Calculated properties

When monoclinic Ge$_{2}$HfO$_{8}$Zr in Cm is calculated with MACE-MPA-0 (machine-learned potential) (remark: without LO-TO splitting), the top zone-centre optical mode is 710 cm-1. We ran PBEsol+U on orthorhombic O$_{10}$Ta$_{3}$V in Amm2 (remark: doubtful) and found that its reciprocal of the direction-averaged inverse hole effective mass is 4.276 m₀. We ran PBEsol on cubic NiSbTi in F$\bar{4}$3m and found that its average volume per atom is 16.9 Å³/atom. Experimentally, NiSbTi (F-43m) has a volume of 16.87 Å³/atom (diffraction). We ran PW91 on rock-salt ScN in Fm-3m (+4.5% biaxial strain in the (001) plane) and found that its density of electronic states g(E) within roughly 0.2 eV on either side of the Fermi level is 0.019 states/eV per atom.